Computed values

DFT-HSE06 gives Te_Mg (4-fold site) in Mg₂SiO₄ [No. 36] (substituted fraction x = 1/20) a theoretical largest spacing between adjacent energy levels near the Fermi level of 3.797 eV and a theoretical HOMO-LUMO energy gap ΔEHL of 3.797 eV. When undoped Mg2SiO4 (forsterite, Pnma) is measured, the band gap is 7.8 eV.
HISS gives Fe_Sc (site 3 of 3) in monoclinic Sc₂O₃ (substituted fraction x = 1/12) a theoretical largest spacing between adjacent energy levels near the Fermi level of 4.797 eV, a theoretical HOMO-LUMO energy gap ΔEHL of 4.797 eV, a cell spin magnetic moment of 5 μB and a maximum local spin moment of 4.162 μB. Measurements on undoped Sc2O3 (Ia-3) find a band gap of 6.0 eV (approximate).
DFT-PBEsol gives Zn_Nb in KNbO₃ [No. 6] (substituted fraction x = 1/8) a theoretical largest spacing between adjacent energy levels near the Fermi level of 1.613 eV and a theoretical HOMO-LUMO energy gap ΔEHL of 0.000 eV.
mBEEF predicts that C_N in BaZrN₂ [No. 122] (6.25% C-doped) has a theoretical largest spacing between adjacent energy levels near the Fermi level of 1.738 eV and a theoretical HOMO-LUMO energy gap ΔEHL of 0.441 eV. Experimentally, undoped BaZrN2 (P4/nmm) has a band gap of 1.97 eV (polycrystal, optical absorption edge).
DFT-r2SCAN gives Al_Zn (site 2 of 4) in BeZn₄Se₃Te₂ [No. 44] (substituted fraction x = 1/12) a theoretical largest spacing between adjacent energy levels near the Fermi level of 1.626 eV and a theoretical HOMO-LUMO energy gap ΔEHL of 0.000 eV.
RS-DDH gives 2H-SiC [P63mc] a theoretical largest spacing between adjacent energy levels near the Fermi level of 3.302 eV and a theoretical HOMO-LUMO energy gap ΔEHL of 3.302 eV. As measured, it has a band gap of 3.3 eV (2H, indirect).
DD-RSH-CAM gives vacancy-ordered double perovskite Cs₂TeI₆ a theoretical largest spacing between adjacent energy levels near the Fermi level of 2.697 eV and a theoretical HOMO-LUMO energy gap ΔEHL of 2.697 eV. In the lab, Cs2TeI6 (Fm-3m) shows a band gap of 1.5 eV (indirect).
evGW@r2SCAN gives S substituting for Te in AgAl3As2Te2 [P-4m2] (1 in 8) a theoretical largest spacing between adjacent energy levels near the Fermi level of 1.553 eV and a theoretical HOMO-LUMO energy gap ΔEHL of 1.553 eV.
DFT-r2SCAN predicts that Hgᵢ× in ordered Cd₀.₂Hg₀.₂Zn₀.₆Te [No. 8] (30 atoms per supercell) has a theoretical largest spacing between adjacent energy levels near the Fermi level of 0.544 eV and a theoretical HOMO-LUMO energy gap ΔEHL of 0.544 eV.
r2SCAN50 gives Sb_S (site 3 of 4) in ordered ZnS₀.₅Se₀.₃₇₅Te₀.₁₂₅ [No. 156] (substituted fraction x = 1/12) (remark: doubtful: the run may have ended in a false, metastable or unconverged electronic or spin state) a theoretical largest spacing between adjacent energy levels near the Fermi level of 1.554 eV, a theoretical HOMO-LUMO energy gap ΔEHL of 0.000 eV, a cell spin magnetic moment of 0.000 μB and a maximum local spin moment of 0.134 μB.
DFT-HSE06 gives V_Se× (next to 3 As) in a sheet of BiAsSe₃ (45 atoms per supercell) a theoretical largest spacing between adjacent energy levels near the Fermi level of 1.091 eV.
DFT-HSE06 predicts that Fr₄OCl₂ [No. 139] has a theoretical largest spacing between adjacent energy levels near the Fermi level of 1.255 eV and a theoretical HOMO-LUMO energy gap ΔEHL of 1.255 eV.
GW (G0W0@r2SCAN) predicts that fergusonite YNbO4 [C2/c] has a theoretical largest spacing between adjacent energy levels near the Fermi level of 5.422 eV and a theoretical HOMO-LUMO energy gap ΔEHL of 5.422 eV. As measured, it has a band gap of 4.4 eV (transmittance).
optPBE-vdW predicts that V_Ba× in monoclinic Ba₂CuSi₂O₇ (24 atoms per supercell) has a theoretical largest spacing between adjacent energy levels near the Fermi level of 3.573 eV and a theoretical HOMO-LUMO energy gap ΔEHL of 0.237 eV.
DFT-PBEsol gives Sr8Zn6SF27 [P-6] a theoretical largest spacing between adjacent energy levels near the Fermi level of 3.677 eV and a theoretical HOMO-LUMO energy gap ΔEHL of 0.564 eV.
DFT-HSE06 gives Oᵢ× in Sr₂CaPbTe₄ [No. 10] (32 atoms per supercell) a theoretical largest spacing between adjacent energy levels near the Fermi level of 2.245 eV and a theoretical HOMO-LUMO energy gap ΔEHL of 2.245 eV.
evGW0@PBEsol predicts that As_N in SrCa₂N₂ [No. 164] (substituted fraction x = 1/12) has a theoretical largest spacing between adjacent energy levels near the Fermi level of 2.299 eV and a theoretical HOMO-LUMO energy gap ΔEHL of 2.299 eV.
r2SCAN+D3(BJ) gives In_Zr in Rb₂ZrCl₄Br₂ [No. 12] (substituted fraction x = 1/4) (remark: doubtful: the moment doesn't fit the electron count, so bands are partly filled on this k-mesh) a theoretical largest spacing between adjacent energy levels near the Fermi level of 3.411 eV and a theoretical HOMO-LUMO energy gap ΔEHL of 0.000 eV. Experimentally, undoped Rb2ZrCl4Br2 (alloy, Fm-3m) has an optical gap of 3.78 eV (optical band gap).
HSE06+D3(BJ) gives Al_Se in AgSe₂NbO₇ [No. 63] (substituted fraction x = 1/8) a theoretical largest spacing between adjacent energy levels near the Fermi level of 1.595 eV, a theoretical HOMO-LUMO energy gap ΔEHL of 1.366 eV, a cell spin magnetic moment of 1 μB and a maximum local spin moment of 0.519 μB. Experiment gives undoped AgSe2NbO7 (Cmcm) a band gap of 3.12 eV (powder, 295 K, diffuse reflectance).
DD-RSH-CAM predicts that B substituting for C in CsAuC2 [P4/mmm] (1 in 32) (remark: doubtful) has a theoretical largest spacing between adjacent energy levels near the Fermi level of 2.459 eV and a theoretical HOMO-LUMO energy gap ΔEHL of 2.459 eV.
HISS gives Teᵢ× in Pb₃SnSeTe₃ [No. 25] (32 atoms per supercell) a theoretical largest spacing between adjacent energy levels near the Fermi level of 0.547 eV and a theoretical HOMO-LUMO energy gap ΔEHL of 0.547 eV.
DFT (LDA) gives Cl_F in alpha-cristobalite BeF₂ [No. 92] (substituted fraction x = 1/16) a theoretical largest spacing between adjacent energy levels near the Fermi level of 6.228 eV and a theoretical HOMO-LUMO energy gap ΔEHL of 6.228 eV.
DFT-HSE06 gives P_V in Y₂VO₅ [No. 15] (substituted fraction x = 1/4) (remark: doubtful) a theoretical largest spacing between adjacent energy levels near the Fermi level of 1.456 eV.
DFT-HSE06 gives Ag_In in monoclinic In₂Ge₂O₇ (substituted fraction x = 1/6) a theoretical largest spacing between adjacent energy levels near the Fermi level of 1.801 eV and a theoretical HOMO-LUMO energy gap ΔEHL of 1.620 eV. When undoped In2Ge2O7 (C2/m) is measured, the band gap is 4.43 eV.
B3LYP predicts that Ir_Nb (site 1 of 2) in BiNbO₄ [No. 2] (substituted fraction x = 1/4) has a theoretical largest spacing between adjacent energy levels near the Fermi level of 1.916 eV, a theoretical HOMO-LUMO energy gap ΔEHL of 1.916 eV, a cell spin magnetic moment of 2 μB and a maximum local spin moment of 0.836 μB. Measurements on undoped BiNbO4 (P-1) find a band gap of 3.36 eV (powder, diffuse reflectance).
DFT-HSE06 gives As_S (site 3 of 5) in NaPS₃ [No. 11] (substituted fraction x = 1/24) a theoretical largest spacing between adjacent energy levels near the Fermi level of 1.719 eV, a theoretical HOMO-LUMO energy gap ΔEHL of 1.719 eV, a cell spin magnetic moment of 1 μB and a maximum local spin moment of 0.347 μB.
DFT-HSE06 gives Ti substituting for In (6-fold site) in brownmillerite Sr2In2O5 [Ima2] (1 in 8) a theoretical largest spacing between adjacent energy levels near the Fermi level of 2.950 eV and a theoretical HOMO-LUMO energy gap ΔEHL of 0.000 eV.
DFT (LDA) predicts that Te_S (next to 2 Cd and 2 Zn) in Cd₃Zn₃S₂Se₄ [No. 6] (substituted fraction x = 1/4) has a theoretical largest spacing between adjacent energy levels near the Fermi level of 0.421 eV and a theoretical HOMO-LUMO energy gap ΔEHL of 0.421 eV.
DFT-r2SCAN predicts that La_Sc in wolframite-type ScNbO₄ [No. 13] (substituted fraction x = 1/4) has a theoretical largest spacing between adjacent energy levels near the Fermi level of 3.943 eV and a theoretical HOMO-LUMO energy gap ΔEHL of 3.943 eV. In the lab, undoped ScNbO4 (monoclinic wolframite-type, P2/c) shows a band gap of 4.8 eV (powder, UV-vis diffuse reflectance).
DFT-HSE06 gives H_O in Sr₄Bi₂O [No. 11] (substituted fraction x = 1/4) (remark: doubtful: a hybrid seldom loses a moment, so this one has probably kept a false state from its start) a theoretical largest spacing between adjacent energy levels near the Fermi level of 0.549 eV, a theoretical HOMO-LUMO energy gap ΔEHL of 0.000 eV, a cell spin magnetic moment of 0.000 μB and a maximum local spin moment of 0.000 μB.
DFT-HSE06 gives Sb_Bi in K₂InBiBr₆ [No. 146] (substituted fraction x = 1/4) a theoretical largest spacing between adjacent energy levels near the Fermi level of 2.422 eV and a theoretical HOMO-LUMO energy gap ΔEHL of 2.422 eV.
DFT-HSE06 predicts that As_N (next to 4 Al) in Ga₂Al₃N₄P [No. 119] (substituted fraction x = 1/20) has a theoretical largest spacing between adjacent energy levels near the Fermi level of 0.657 eV and a theoretical HOMO-LUMO energy gap ΔEHL of 0.657 eV.